Computed values

crystal; space group; lab value; method; result
AgFe4Hf; F-43m; -; LAK; magnetization M 1.5 μB per atom
wurtzite InAs; P63mc; InAs (wurtzite, P63mc): band gap = 0.44 eV (nanostructure, 300 K, polarized photocurrent spectroscopy); DFT-HSE06; calculated direct gap Eg,dir 0.192 eV